Computed values

CuAgInSn (P3m1, No. 156), +3% (10-10) biaxial strain by PBEsol => cell length c 5.412 angstrom, mass per unit volume 7.879 g cm⁻³, mean distance to the closest neighbouring atom 2.616 angstrom, shortest Cu nearest-neighbour distance 2.575 angstrom, maximum first-shell Cu–neighbour separation r_max 2.756 angstrom, relative change in the (10-10) interplanar spacing -3.019 %
Pb2SnNb3O9 (P-3m1, No. 164), +1% uniaxial deformation along [11-20] by PBEsol => cell length c 6.914 angstrom, mass per unit volume 8.053 g cm⁻³, mean distance to the closest neighbouring atom 2.175 angstrom, shortest O nearest-neighbour distance 2.015 angstrom, maximum first-shell O–neighbour separation r_max 2.019 angstrom, average lateral strain -0.449 %
CaGaGeH (P3m1, No. 156) by PBE (remark: doubtful) => cell length c 4.816 angstrom, mean distance to the closest neighbouring atom 2.125 angstrom; vs experimental value: a = 4.151, c = 4.8 Å (diffraction)
VFe2Co (P4/mmm), +0.75% uniaxial strain along [100] by PBEsol (remark: doubtful) => cell length c 5.425 angstrom, mass per unit volume 8.236 g cm⁻³, mean distance to the closest neighbouring atom 2.440 angstrom, shortest Co nearest-neighbour distance 2.443 angstrom, maximum first-shell Co–neighbour separation r_max 2.885 angstrom, average lateral strain -0.272 %
AgAu2N (P4/mmm, No. 123), +1% (001) biaxial strain by PBEsol => cell length c 4.304 angstrom, mass per unit volume 11.13 g cm⁻³, maximum first-shell N–neighbour separation r_max 2.152 angstrom, relative change in the (001) interplanar spacing -0.638 %
β-Si3N4 (P63/m, No. 176), -0.8% (10-10) biaxial strain by PBEsol => cell length c 2.887 angstrom, mass per unit volume 3.212 g cm⁻³, mean distance to the closest neighbouring atom 1.730 angstrom, shortest Si nearest-neighbour distance 1.729 angstrom, maximum first-shell Si–neighbour separation r_max 1.740 angstrom, relative change in the (10-10) interplanar spacing 0.595 %; vs experimental value: unstrained Si3N4 (β, P63/m): a = 7.608, c = 2.911 Å, density 3190 kg/m³ (theoretical pore-free density)
Ba2FeTaO6 (P4/mmm), -1.2% uniaxial strain along [100] by PBE (remark: not the ground state) => cell length c 8.587 angstrom, mass per unit volume 7.290 g cm⁻³, mean distance to the closest neighbouring atom 2.157 angstrom, shortest Ba nearest-neighbour distance 2.796 angstrom, maximum first-shell Ba–neighbour separation r_max 3.087 angstrom, average lateral strain 0.382 %
WMo2ReS8 (P-6m2), +2% uniaxial strain along [11-20] by PBE+D3(BJ) => cell length c 23.91 angstrom, mass per unit volume 6.519 g cm⁻³, mean distance to the closest neighbouring atom 2.394 angstrom, shortest Re nearest-neighbour distance 2.385 angstrom, maximum first-shell Re–neighbour separation r_max 2.394 angstrom, average lateral strain -0.356 %